Calculated properties

crystal  symmetry  system  functional  remark  result  experiment
CsAtF6  No. 148  -  r²SCAN+rVV10  -  net moment 0.0 μB/atom  -
ZnNiC2N2  No. 15  -  r²SCAN  -  net moment 0.0 μB/atom  -
Mg3NaRbO4  No. 8  -  HSE06  -  theoretical band gap 4.2 eV  -
Pa2MnO6  No. 15  -  r²SCAN  the magnetic order is undecided  net moment 0.0 μB/atom  -
AlGaGd  No. 44  -  r²SCAN  -  largest atomic moment 7.33 μB; magnetisation 1.45 T; size of the spin polarisation at Fermi level 29 %; lead of parallel spins over the best other order 48 meV per magnetic atom  -
Cr2Li3O5  No. 1  -  r²SCAN+U  -  volume 8 Å³/atom  -
InAl4As5  C2  -  HSE06  -  theoretical least direct gap 2.04 eV  -
zinc-blende indium phosphide  -  -  r²SCAN+rVV10  -  shear modulus 34 GPa; Young's modulus 88 GPa  shear modulus 34.3 GPa (isotropic average of measured elastic constants), Young's modulus 89 GPa
Se (selenium)  No. 12  -  PBE  -  energy of formation 0.1 eV/atom  Se (amorphous): formation enthalpy 5 kJ/mol, or 0.052 eV/atom (relative to trigonal Se)
AuLi2Br3  No. 166  -  HSE06  -  theoretical band gap 4.1 eV  -
BiAcRa2O6  No. 12  -  r²SCAN  -  energy of formation -2.5 eV/atom  -
high-temperature clinopyroxene CrLiSi2O6  -  element: Li  r²SCAN+U  -  mean binding energy of the Li 4.58 eV per atom; mean voltage for removing all the Li 4.58 V; swelling with the Li, against the emptied crystal 3.0 %; energy above rivals with all the Li removed 115 meV per atom; mean voltage of taking out all its Li 4.58 V  -
MnCuKS2  No. 119  -  r²SCAN  -  density 3.61 g/cm³; energy above competing phases -17 meV/atom; cohesive energy 3.81 eV/atom  -
TaHfP  No. 62  -  r²SCAN  -  bulk modulus 196 GPa  -
Mg2Te  I-4m2  -  HSE06  -  theoretical band gap 1.1 eV  -
BiK2Br6  No. 14  -  HSE06  -  theoretical band gap 0.0 eV  -
CsClF2  No. 166  -  r²SCAN+rVV10  -  shear modulus 14 GPa; Young's modulus 35 GPa  -
SnTiBa2O6  No. 225  -  r²SCANh  -  theoretical band gap 4.4 eV  -
HgPt2I6  P21/c  -  r²SCAN+rVV10  -  theoretical band gap 1.4 eV  -
Al8Ni4Co  No. 166  -  r²SCAN  -  net moment 0.0 μB/atom  -
Ba2Ge  No. 62  -  r²SCAN+rVV10  -  shear modulus 13 GPa; Young's modulus 33 GPa  -
ZrO2 (zirconia)  No. 29  -  r²SCAN  -  bulk modulus 205 GPa  ZrO2 (P21/c): bulk modulus 187 GPa (single crystal, average of single-crystal elastic constants from Brillouin scattering)
ScF3  P63/mmc  -  r²SCAN+rVV10  -  binding energy of chains 53 meV/Å  -
AgTlTe2  No. 122  without spin polarization  r²SCAN+rVV10  -  energy of formation -0.1 eV/atom  AgTlTe2 (I-4m2): formation enthalpy -71.51 kJ/mol (298 K, EMF)